{"formula": "hexagonal ThPt₃Al₂", "sg": "P6/mmm", "xc": "r2SCAN+rVV10", "E_f [eV atom⁻¹]": -1.1}
{"formula": "hexagonal HfAs", "sg": "P6̄m2", "xc": "r2SCAN+rVV10", "E_f [eV atom⁻¹]": -1.0}
{"formula": "tetragonal PON", "sg": "I4̄m2", "xc": "DFT (r2SCAN)", "E_f [eV atom⁻¹]": -1.3, "measured": "PON (alloy, I-42d): formation enthalpy -371.7 kJ/mol (298 K, high-temperature solution calorimetry in sodium molybdate melt)"}
{"formula": "Rb2Cd2O3", "sg": "C2/m", "xc": "r2SCAN+rVV10", "E_f [eV atom⁻¹]": -1.3}